cubic TiS2 [Fd-3m] by LDA => formation energy -1.45 eV per atom; vs measured: TiS2 (P-3m1): formation enthalpy = -426.9 kJ/mol (powder, combustion calorimetry)
Ag2GaS4Sc [No. 82] by HSE06 (remark: doubtful: it includes the strain energy of another functional's geometry) => formation energy -0.95 eV per atom